Simulation summary

Crystal, Space group, Case, Method, Remark, Result, experimental value
CrMo, Fd-3m, on the lattice of VMo, WC, -, maximum spin magnetic moment on a single atom 0.000 μ_B, -
RbICl2, P63/mmc, -, r2SCAN, without LO-TO splitting, highest-frequency Γ mode without LO–TO splitting 278 1/cm, -
cadmium gold fluoride CdAu₂F₈, No. 12, in the MgAu₂F₈ lattice, DSH, -, "calculated direct gap Eg,dir 6.147 eV", -
calcite CaCO3, R-3c, at 4 GPa, LDA, -, mean atomic volume 11.1 A^3/atom, "CaCO3 (R-3c) at ambient pressure: volume = 12.25 Å³/atom (297 K, diffraction)"
NbAsS, Immm, +1.5% uniaxial strain along [001], PBEsol, -, N(E) within ~0.2 eV of EF 0.737 states/eV per atom; strain energy 1.828 meV per atom; uniaxial tensile stress (negative in compression) 2.259 GPa, -
chromium silicide Cr₃Si, No. 223, "(110) biaxial strain, ε = -1.2%", PET-OMat-S (machine-learned potential), -, lowest q = 0 optical phonon frequency ν_opt (minus sign if imaginary) 213.5 1/cm, -
WVS₃Te, No. 156, -, SCAN+rVV10, -, mean atomic volume 19.5 A^3/atom, -
AgInTe₂O₈, No. 12, -, PBEsol, -, formation enthalpy -0.83 eV/atom, -
lead gallium oxide Pb₃Ga₂O₆, No. 139, -, TASK, -, calculated band gap 2.71 eV, -
NaBaAgSnTe₄, No. 82, -, LDA, doubtful: it includes the strain energy of another functional's geometry, formation enthalpy -0.64 eV/atom, -
LiHgBr3, C2/m, -0.5% biaxial strain in the (001) plane, rVV10, -, strain energy 0.120 meV per atom; average in-plane stress (tensile positive) -0.133 GPa, -
InGaPAs, P3m1, +0.8% biaxial strain in the (10-10) plane, r2SCAN, -, mean atomic volume 24.5 A^3/atom, -
barium calcium tin sulfide Ba₂CaSnS₄, No. 10, -, r2SCAN, -, formation enthalpy -1.89 eV/atom, -
CaBi2ZrO6, R-3, -, HISS, -, calculated band gap 4.58 eV, -
orthorhombic LaScO₃, No. 62, "+1.6% biaxial strain parallel to (001), zero out-of-plane strain", SCAN+rVV10, -, strain energy 7.429 meV per atom; average in-plane stress (tensile positive) 5.707 GPa, -
pseudocubic Si₃P₄, No. 215, -, r2SCAN, -, calculated band gap 0.62 eV, -
ordered CaCdSi₀.₂₅Ge₀.₇₅, No. 107, -, PBEsol, without LO-TO splitting, highest-frequency Γ mode without LO–TO splitting 232 1/cm, -
Zr-Ta-Nb compound ZrTa₃Nb₄, No. 123, -, PBEsol, -, calculated band gap 0.00 eV, -
ordered ZnIn₀.₅Ga₁.₅O₄, No. 166, -, r2SCAN+D3(BJ)-ATM, -, static relative permittivity 10.9, -
barium gold arsenide Ba₂AuAs, No. 160, -, PBEsol, -, mean atomic volume 36.1 A^3/atom, -
Sb₂Se₃, No. 164, -, r2SCAN+D3(BJ), -, mean atomic volume 27.5 A^3/atom, Sb2Se3 (Pnma): volume = 27.09 Å³/atom (diffraction)
wurtzite MgTe, -, -1% strain applied along the [112̄0] axis, HLE16, -, "average high-frequency dielectric constant 4.312; n_avg (long-wavelength limit, mean over directions) 2.076", -
titanium vanadium germanide TiVGe, No. 129, shear strain of +3.6% between the [001] and [110] directions, optB88-vdW, -, calculated band gap 0.00 eV, -
ordered Si₂.₅Ge₁.₅C, No. 160, under 2 GPa, optPBE-vdW, -, N(E) within ~0.2 eV of EF 0.132 states/eV per atom, -
gallium aluminum selenide GaAlSe₃, No. 36, -, r2SCAN+D3(BJ), -, hole conductivity effective mass (directional harmonic mean) 0.635 m₀, -
CsSbTeO₆, No. 149, -, r2SCAN, -, mean atomic volume 18.2 A^3/atom, -
barium copper oxide Ba₂CuO₃, No. 71, +0.5% strain applied along the [001] axis, PET-MAD-S 1.6 (machine-learned potential), -, strain energy 0.151 meV per atom; uniaxial tensile stress (negative in compression) 0.563 GPa, -
K₂FeGeTe₄, No. 121, -, r2SCAN, doubtful: the gap is so narrow that the bands may be inverted, CBM effective mass 0.42 m₀, -
Zr-Au-Zn compound ZrAu₂Zn, No. 123, -, OFR2, -, mean atomic volume 17.2 A^3/atom, -
Mo-Pd compound Mo₈Pd, No. 139, -, EAM (force field), -, elastic tensor component C44 108.5 GPa; ν_VRH 0.297; aggregate compressional wave velocity VP 6.162 km/s; transverse elastic wave velocity in the polycrystal 3.310 km/s; θD^el 439.2 K, -
strontium palladium platinum antimonide Sr₂PdPtSb₂, No. 7, in the Sr₂PdPtAs₂ lattice, MACE-MPA-0 (machine-learned potential), -, lowest q = 0 optical phonon frequency ν_opt (minus sign if imaginary) 38.14 1/cm, -
CaC₂N₂Se₂, No. 15, -, HSE06, -, calculated band gap 4.08 eV, -